Computed values

IrO2 [Pa-3] | DFT (r2SCAN) | ν_H 0.293 | longitudinal sound velocity v_l (polycrystalline) 6.468 km s⁻¹ | aggregate shear-wave velocity V_S 3.500 km s⁻¹ | Debye temperature derived from elastic moduli 545.4 K
PbSi4C5 [R3m], -1.2% biaxial strain in the (0001) plane | PET-OMat-S (machine-learned potential) | energy relative to the unstrained structure 4.525 meV per atom | average in-plane normal stress (+ tensile, − compressive) -5.191 GPa
HfSi3C4 [P3m1] | DFT (LDA) | cell volume per atom 12 Å^3/atom
ordered Mg0.2Zn0.8S [R3m], biaxial ε_∥ = +3%, (0001) plane | DFT-PBEsol | lattice parameter a 3.938 Å | c 46.15 Å | ρ 3.586 g/cm^3 | mean nearest-neighbour distance 2.344 Å | shortest S nearest-neighbour distance 2.328 Å | maximum first-shell S–neighbour separation r_max 2.455 Å
ordered BaHf0.25Zr0.75O3 [Im-3m] | DFT-PBE | effective mass of electrons 0.47 m_0
La2ZnNbO6 [P4/mmm], with the lattice vectors of La2ZnVO6 | DFT-PBEsol | mean nearest-neighbour distance 2.063 Å | average distance from the Nb site to its 6 nearest neighbors 1.936 Å
BaSrZr2O6 [P4/mmm] | GW (G0W0 from PBE) | calculated smallest valence-to-conduction band gap at the same k-point 5.022 eV
AgScSe2 [I4_1/amd] | MACE-MPA-0 (machine-learned potential) | cell volume per atom 23 Å^3/atom
VNi4Ga [P63mc] | DFT-PBE | ΔE_f -0.1 eV per atom
Rb4PtPd [R-3m] | DFT-PBEsol | ρ 4.420 g/cm^3 | mean nearest-neighbour distance 3.369 Å | lattice parameter a 5.548 Å | c 27.20 Å | d_avg (Rb site to first-shell neighbours) 3.611 Å
ordered In0.125Ga0.875P0.625As0.375 [Cm], uniaxial strain ε = +1% along [010] | DFT-PBE | effective mass of electrons 0.05 m_0
FeHfNb2O8 [P2] | DFT (r2SCAN) | calculated band gap on the k-point mesh, which may exceed the true gap (0 if below 0.1 eV) 0.61 eV
Zr3Si5C8 [P3m1] | hybrid DFT (HSE06) | calculated energy gap 1.5 eV
Pb2TiSnO6 [Pmm2], biaxial ε_∥ = -0.5%, (001) plane | DFT-PBE | energy relative to the unstrained structure 0.201 meV per atom | average in-plane normal stress (+ tensile, − compressive) -0.515 GPa
ScAgBr4 [P2/m], uniaxial strain ε = -2.4% along [001] | PBE0 | calculated energy gap 3.3 eV
monoclinic ZrO2 [P21/c], +1.5% biaxial strain in the (001) plane, other dimensions held | MACE-MPA-0 (machine-learned potential) | energy relative to the unstrained structure 7.656 meV per atom | average in-plane normal stress (+ tensile, − compressive) 6.354 GPa
Cs2NaYCl6 [P4/mmm], P4/mmm configuration, 67% heteroatomic pairs | DFT (r2SCAN) | calculated energy gap 4.4 eV
hexagonal GeSb4Te7 [P-3m1], +1% biaxial strain in the (0001) plane, other dimensions held | HSE06@PBE (remark: doubtful: the step to a band edge, which was taken from another method's bands, may not hold here) | calculated energy gap 0.3 eV; vs expt.: GeSb4Te7 (amorphous): optical gap 0.5 eV (film, optical transmission)
w-BN [P63mc], +1.5% uniaxial strain along [11-20] | DFT-PBEsol | calculated energy gap 5.0 eV; vs expt.: unstrained BN (hexagonal, P63/mmc): band gap 6.4 eV (approximate)
ordered Zr0.5Ti0.5Si [Pmm2] | PET-OMAD-S (machine-learned potential) (remark: doubtful; without LO-TO splitting) | ω_max(Γ) 366 cm^-1
Hf2NbN3 [P-3m1] | SevenNet-0 (machine-learned potential) | ΔE_f -1.5 eV per atom
Co5Pd [Amm2], biaxial ε_∥ = -1.5%, (001) plane | MEAM (force field) | energy relative to the unstrained structure 6.923 meV per atom | average in-plane normal stress (+ tensile, − compressive) -6.362 GPa
GeSiC2 [P-4m2], -2.25% biaxial strain in the (001) plane | PBE+D3 | effective mass of electrons 0.29 m_0
orthorhombic LaScO3 [Pnma], +2% (001) biaxial strain, out-of-plane dimension fixed | DFT-PBE | effective mass of electrons 1.33 m_0
olivine-type LiCoPO4, uniaxial strain ε = +1.5% along [010] | DFT (LDA) | maximum local spin moment 2.561 Bohr magnetons; vs expt.: unstrained LiCoPO4 (olivine, Pnma): ordered moment 3.35 μB (for Co)
VTiSi2 [Cmmm] | PET-OMAD-S (machine-learned potential) (remark: without LO-TO splitting) | ω_max(Γ) 397 cm^-1
Cs3CuO [P6_3/mmc], uniaxial strain ε = +1% along [1-100] | DFT-PBEsol | cell volume per atom 37 Å^3/atom
Mn2NiGaN [P4/mmm], strained +3.6% in shear between [001] and [100] | DFT-PBEsol | mean nearest-neighbour distance 2.020 Å | shortest N nearest-neighbour distance 1.857 Å | maximum first-shell N–neighbour separation r_max 1.914 Å
Pb3Sn2S5 [C2/m], strained +3.38% in shear between [100] and [010] | DFT (r2SCAN) | energy relative to the unstrained structure -3.317 meV per atom | σ_shear 0.517 GPa
ScAuGe [P4_222] | SCAN (remark: doubtful: it includes the strain energy of another functional's geometry) | ΔE_f -0.5 eV per atom
CdSnN2 [R3m] | DFT (LDA) | cell volume per atom 15 Å^3/atom
Ru3O8 [Cmmm] | MACE-MPA-0 (machine-learned potential) | K_0 230 GPa